Computed values

Q: What does GGA-PBEsol give for the Sr-Ni-Pd compound Sr3NiPd8 in P-6m2?
A: The G is 42 GPa and the E is 112 GPa.

Q: What does r²SCAN+rVV10 give for BiCGaO5 in P21/c?
A: The calculated smallest direct gap is 4.35 eV.

Task: estimate the r²SCAN result for CaGeO3 in I41/a.
Answer: average volume per atom 12.1 Å3/atom
When CaGeO3 (Pnma) is measured, the volume is 10.32 Å³/atom (diffraction).

Q: What does r²SCAN+rVV10 give for Be8C3MgN2 in P-3m1?
A: The ΔHf is -0.63 eV/atom.

Q: What does r²SCAN give for anti-bixbyite trimagnesium dinitride?
A: The average volume per atom is 12.2 Å3/atom.

Task: estimate the r²SCAN+U result for B8O24SnV7 in R-3.
Answer: maximum local magnetic moment 1.77 Bohr magnetons, magnetisation μ0M 0.48 T, absolute spin polarisation at the Fermi level 100 % and energy of the lowest non-ferromagnetic order relative to the ferromagnetic state 6 meV per magnetic atom

Q: What does r²SCAN+rVV10 give for the lithium aluminum hydride Li3Al3H4 in R-3m (non-spin-polarized)?
A: The average volume per atom is 10.3 Å3/atom.

Task: estimate the r²SCAN+rVV10 result for F8GeIr in C2/c (remark: the magnetic order is undecided).
Answer: maximum local magnetic moment 0.43 Bohr magnetons, magnetisation μ0M 0.00 T and energy of the lowest non-ferromagnetic order relative to the ferromagnetic state -1 meV per magnetic atom

Q: What does r²SCAN give for the tantalum cobalt boride Ta3CoB4 in P-6m2?
A: The net spin moment is 0.00 μ_B/atom.

Task: estimate the r²SCAN result for GeW2O6 in Cmcm.
Answer: ΔHf -2.00 eV/atom

Task: estimate the r²SCAN result for the Mn-Al compound MnAl3 in I4/mmm.
Answer: volumetric mass density 3.92 g/cm^3, ΔE vs. competing phases 4 meV per atom, atomization energy per atom 3.72 eV/atom and DOS at the Fermi level 0.40 per eV per atom
Measurements on MnAl3 (phase not stated) find a density of 3.896 g/cm³ (X-ray).

Q: What does r²SCAN give for the gold ruthenium oxide Au2RuO6 in I4/mmm?
A: The ΔHf is -0.37 eV/atom.

Task: estimate the r²SCAN result for Hf2Mn4InGa2C3 in Cmcm.
Answer: ΔHf -0.34 eV/atom

Task: estimate the r²SCAN result for cobalt diselenide in Pnma.
Answer: ΔHf -0.31 eV/atom
In experiments on CoSe2 (phase not stated), the formation enthalpy is -118.4 kJ/mol (298.15 K, direct synthesis calorimetry).

Q: What does r²SCANh give for ordered CsMnSn0.5Ge0.5F3 in C2221?
A: The average volume per atom is 18.3 Å3/atom.

Q: What does r²SCAN with spin-orbit coupling give for the lithium tantalum nitride LiTa3N4 in Pnnm?
A: The E_inv (r2SCAN, negative for inverted bands) is -0.79 eV.